Simulation summary

ScIn2AlO6 (#12) / HSE / atomic volume 11 Å^3/atom
Sr4PoS3 (#221) / optB88-vdW / atomic volume 31 Å^3/atom
CaNi2Si (#194) / GGA-PBEsol / atomic volume 16 Å^3/atom [experiment: volume 17.16 Å³/atom (diffraction)]
WRuAl (#107) / LDA / atomic volume 14 Å^3/atom
A15 V3Sb / rSCAN / atomic volume 15 Å^3/atom [experiment: volume 14.71 Å³/atom (diffraction)]
Pb3SnO (#221) / MACE-MPA-0 (machine-learned potential) / atomic volume 26 Å^3/atom
B1 AlSb / HSE03 / atomic volume 23 Å^3/atom [experiment: AlSb (F-43m): volume 28.86 Å³/atom (diffraction)]
SnGe5 (#156), under 1.5 GPa pressure / GFN1-xTB (tight binding) / atomic volume 25 Å^3/atom
ferruccite (NaBF4) (#63), under 3 GPa pressure / HSE / atomic volume 11 Å^3/atom [experiment: NaBF4 (Cmcm) at ambient pressure: volume 12.11 Å³/atom (diffraction)]
MgPtPd2 (P4/mmm) / HSE12s / atomic volume 15 Å^3/atom
Mo3Ni2 (C2/m) / HSE / atomic volume 13 Å^3/atom
Tl2Ga2Se3Te (R3m) / rVV10 / atomic volume 30 Å^3/atom
ordered Hg0.75Zn0.25Te (#38) / Stillinger-Weber (force field) / atomic volume 32 Å^3/atom
HfSnS3Te (#156) / r²SCAN+D3(BJ) / atomic volume 25 Å^3/atom
Sr3La4O9 (#146) / r²SCAN / atomic volume 19 Å^3/atom
ordered YGa0.5Al0.5N2 (#82) / SCAN / atomic volume 13 Å^3/atom
BeAg2SnTe2Se2 (#5) / HSE / atomic volume 27 Å^3/atom
c-Zr3N4 (I-43d), -2% biaxial strain in the (001) plane / Hartree-Fock / atomic volume 11 Å^3/atom [experiment: unstrained Zr3N4 (I-43d): volume 10.94 Å³/atom (diffraction)]
Hf2Mo (#63), uniaxial strain ∥ [010]: -1% / HSE12 / atomic volume 20 Å^3/atom
Ti3Mo3Ge2Si (P-62m), -1% uniaxial strain along [0001] / LAK / atomic volume 16 Å^3/atom
NbNiPt (C2/c), +3% biaxial strain in the (001) plane / r²SCAN / atomic volume 15 Å^3/atom
AgInAt4 (I-4), -1.6% biaxial strain in the (001) plane / GGA-PBEsol / atomic volume 42 Å^3/atom
ordered Ti3RuZn0.5Cd1.5 (#107) / GGA-PBEsol / atomic volume 16 Å^3/atom
KIrS2 (#160), uniaxial strain ∥ [0001]: +3% / GGA-PBEsol / atomic volume 20 Å^3/atom